Within PBEsol+SOC, the (100) face of Eu2CN2Cl2 (No. 12) (t_film = 9.4 Å) is found to have a maximum local spin moment of 6.620 μB and a magnitude of the largest atomic orbital magnetic moment of 0.094 μB.

The (10-11) face of MgCoO3 (No. 148) (t_film = 8.1 Å) was studied in HSE06 hybrid DFT, where its maximum local spin moment equals 2.199 μB.

Within DFT (PBEsol), Hf substituting for La (site 2 of 2) in La2W2O9 (P-1) (1 in 4) (remark: doubtful: the result may have an error that comes from the set-up or the analysis) is found to have a maximum local spin moment of 0.145 μB.

Within PBEsol+SOC, CoC4N6 (No. 136) is found to have a maximum local spin moment of 2.489 μB and a magnitude of the largest atomic orbital magnetic moment of 0.177 μB. In the lab, CoC4N6 (Pnnm) shows an ordered moment of 2.67 μB (for Co, neutron powder diffraction).

Ca2VO3 (No. 71) was studied in vdW-DF2, where its maximum local spin moment equals 2.387 μB.

Within DFT (PBEsol), C substituting for O (4-fold site) in Ca2Ga2O5 (Ima2) (1 in 20) (remark: doubtful: two programs disagree under PBEsol) is found to have a maximum local spin moment of 1.027 μB.

KLiRhF6 (No. 149) was studied in r2SCAN+rVV10 (remark: doubtful: the run may have ended in a false, metastable or unconverged electronic or spin state), where its maximum local spin moment equals 0.700 μB.

Within SOGGA, V_{Mo}× (site 2 of 3) in TiMo3Se4Te4 (No. 156) (cell size N_atoms = 36) is found to have a maximum local spin moment of 0.000 μB.

Within HSE06 hybrid DFT, N_{O} (site 5 of 7) in BaH2SiP4O14 (No. 2) (3.57% N-doped) (remark: doubtful: the result may have an error that comes from the set-up or the analysis) is found to have a maximum local spin moment of 0.302 μB.

CoBr2 (P-3m1) was studied in mTASK, where its maximum local spin moment equals 2.732 μB. When it is measured, the ordered moment is 2.86 μB (for Co, 4.2 K).

Within TPSS, MgFeAlO4 (No. 74) is found to have a maximum local spin moment of 3.953 μB.

Within r2SCAN+rVV10, MnAt2 (C2/m) is found to have a maximum local spin moment of 4.634 μB.

Within r2SCAN meta-GGA, the (11-20) face of SrCuO6I (No. 149) (t_film = 7.7 Å) is found to have a maximum local spin moment of 0.654 μB.

Within PBEsol+SOC, CsGdCdSe3 (No. 63) (remark: doubtful) is found to have a maximum local spin moment of 6.715 μB and a magnitude of the largest atomic orbital magnetic moment of 0.046 μB.

Within PBEsol+U, Rb2MnF5 (No. 123) is found to have a maximum local spin moment of 3.685 μB. In experiments on it, the ordered moment is 3.3 μB (for Mn, neutron powder diffraction).

The (001) face of BiMnO3 (No. 62) (t_film = 5.4 Å) was studied in r2SCAN+rVV10, where its maximum local spin moment equals 3.342 μB.

Within DFT (PBEsol), CaV2O5 (No. 11) (remark: doubtful: it relaxed to a cell whose proportions differ from the given one's by over 8%) is found to have a maximum local spin moment of 0.625 μB.

Within HSE06 hybrid DFT, the (001) surface of Ca3CrN3 (Cmcm) (12.5 Å film) is found to have a maximum local spin moment of 0.878 μB.

Ba2MnAs2O8 (No. 2) was studied in OFR2, where its maximum local spin moment equals 4.466 μB.

Within DFT (PBEsol), the (100) face of FeTi2Si2 (No. 127) (t_film = 6.0 Å) is found to have a maximum local spin moment of 0.000 μB.

NpI3 (No. 176) was studied in DFT-LDA (remark: not the ground state), where its maximum local spin moment equals 3.850 μB.

The (11-20) face of Cs2NaFeH6 (No. 164) (t_film = 6.2 Å) was studied in HSE06 hybrid DFT, where its maximum local spin moment equals 0.930 μB.

TlAgMnSnBr6 (No. 146) was studied in MS0, where its maximum local spin moment equals 4.529 μB.

Within DFT (PBEsol), the (0001) face of FeCuO3 (No. 148) (t_film = 18.2 Å) (remark: not the ground state) is found to have a maximum local spin moment of 1.884 μB.